DFT results

Within DFT (PBE), the (010) surface plane of TaAl (Cmmm) (19.0 Å thick film) is found to have a workfunction of 4.10 eV.

Within DFT (PBE), the (10-10) surface plane of AgAl (P-3m1) (7.7 Å thick film) is found to have a γ_surf of 0.61 J/m².

The (11-20) surface plane of rhombohedral GeTe (8.3 Å thick film) was studied in HSE06@PBE, where its computed minimum direct band gap equals 1.058 eV.

The (100) surface plane of In2GaAs2Sb (Imm2) (8.6 Å thick film) was studied in r2SCAN meta-GGA, where its E_vac − E_CBM equals 3.83 eV.

Arsenic incorporated on the tellurium sublattice in wurtzite MgTe (P6_3mc) (1-in-18 replacement) was studied in r2SCAN meta-GGA, where its total magnetization of the cell equals 0.997 μB and its maximum local spin moment equals 0.233 μB.

The (110) surface plane of TiMoN (I4_1md) (7.4 Å thick film) was studied in DFT (PBEsol), where its mean nearest-neighbour (NN) spacing equals 1.973 Å, its distance between the top and bottom atomic planes of the slab equals 5.976 Å and its minimum atomic pair distance r_min equals 1.847 Å.

Within PBE+U, the (100) surface plane of R-MnO2 (9.0 Å thick film) (remark: not the ground state) is found to have a total magnetic moment per atom of 1.00 Bohr magnetons per atom.

CoPt2NiSi4 (Pm) was studied in DFT (PBE), where its DOS near EF (about ±0.4 eV) equals 0.304 states/eV per atom.

Within DFT-LDA, NiAs-type ScTe (P6_3/mmc) (with +1% equibiaxial strain applied parallel to (0001)) is found to have a DOS near EF (about ±0.4 eV) of 0.769 states/eV per atom.

Within DFT (PBE), the (0001) surface plane of ScZn3 (P6_3/mmc) (4.3 Å thick film) (remark: doubtful: it includes the strain energy of another functional's geometry) is found to have a γ_surf of 1.06 J/m².

An isolated sheet of Bi3SbSe3Te3 (Pm) (2 layers thick) was studied in DFT-LDA, where its E_vac − E_CBM equals 4.95 eV.

Within r2SCAN meta-GGA, ordered MgSn0.5Ge0.5O3 (R3) is found to have an energy relative to the composition-weighted average of MgSnO3 and MgGeO3 in their R-3 forms of 12.21 meV atom⁻¹.

Within DFT (PBE), the (110) surface plane of B2 BeCo (9.2 Å thick film) is found to have a workfunction of 4.95 eV.

Within DFT (PBE), ScNbB2 (Pmc2_1) is found to have an a-axis lattice constant of 3.149 Å, a lattice constant b of 4.866 Å and a c-axis length of 6.376 Å.

The (0001) surface of Ni3S2 (R32) (7.1 Å film) was studied in DFT (PBE), where its mean nearest-neighbour (NN) spacing equals 2.215 Å, its distance between the top and bottom atomic planes of the slab equals 6.156 Å and its minimum atomic pair distance r_min equals 2.178 Å.

A neutral titanium-on-zirconium antisite in ZrTi2H3 (Ama2) (24-atom host supercell) was studied in DFT-LDA, where its DOS near EF (about ±0.4 eV) equals 0.678 states/eV per atom.

Within DFT (PBEsol), Cd2Ni5Zn5 (P-3m1) is found to have a density ρ of 8.432 g cm⁻³, a mean nearest-neighbour (NN) spacing of 2.494 Å, an a-axis lattice constant of 4.822 Å, a c-axis length of 8.265 Å and an average bond length from Cd to its 19 closest atoms of 3.076 Å.

Within vdW-DF-cx, Pt6Ge2Si (P31m) is found to have a DOS near EF (about ±0.4 eV) of 0.216 states/eV per atom.

Within DFT (PBE), TiNbO4 (I-4m2) is found to have a total magnetic moment per atom of 0.11 Bohr magnetons per atom.

Within DFT (PBEsol), Cs2PO3F (Pnma) is found to have a conduction-band effective mass of 0.43 m_e.

Within SCAN, the (11-20) surface plane of InGaAlAs3 (P3m1) (10.4 Å thick film) (remark: doubtful: it includes the strain energy of another functional's geometry) is found to have a γ_surf of 0.66 J/m².

Within optB88-vdW, the (010) surface of orthorhombic PtSi (Pnma) (3.6 Å film) (remark: doubtful: it includes the strain energy of another functional's geometry) is found to have a γ_surf of 1.17 J/m².

A neutral Cu vacancy in CuCrO2 (C2/m) (32-atom cell) was studied in DFT (PBEsol) (remark: doubtful: the moment doesn't fit the electron count, so bands are partly filled on this k-mesh), where its total magnetization of the cell equals 0.851 μB and its maximum local spin moment equals 2.253 μB.

A neutral cadmium monovacancy (site 6 of 6) in Cd6TeS3Se2 (Cm) (36-atom host supercell) was studied in PBEsol+D3(BJ) (remark: doubtful), where its total magnetization of the cell equals 0.250 μB and its maximum local spin moment equals 0.036 μB.

Indium incorporated on the tin sublattice (3-fold site) in ordered SnSi1.5Ge1.5C (Cm) (1-in-6 replacement) was studied in DFT-LDA, where its substitution energy E_sub equals -0.28 eV.

ordered Ge0.5Si0.5SO (C2) was studied in r2SCAN meta-GGA, where its conduction-band effective mass equals 0.75 m_e.

The (100) surface of Ag4TiS4 (I-42m) (8.8 Å film) was studied in DFT (PBE), where its IP equals 5.32 eV.

Within DFT (PBEsol), the (11-20) surface plane of L11 NiCu (R-3m) (4.9 Å thick film) is found to have a DOS near EF (about ±0.2 eV) of 1.300 states/eV per atom, a spin polarization near EF of -64.42 % and a maximum local spin moment of 0.444 μB.

Within HSE06@PBE, ZrO2 (Pca21) is found to have a computed energy gap of 5.85 eV. In the lab, ZrO2 (P21/c) shows a band gap of 5.5 eV.

cubic BaCl2 (Fm-3m) was studied in DFT (PBEsol), where its mean atomic volume equals 31.7 A^3/atom. As measured, it has a volume of 32.95 Å³/atom (diffraction).

Boron incorporated on the carbon sublattice in Hf3CN2 (P-3m1) (1-in-4 replacement) was studied in BLYP, where its DOS near EF (about ±0.4 eV) equals 0.258 states/eV per atom.

Ag3Sb (Pmm2) (with -0.5% equibiaxial strain applied parallel to (001)) was studied in WC, where its DOS near EF (about ±0.4 eV) equals 0.282 states/eV per atom.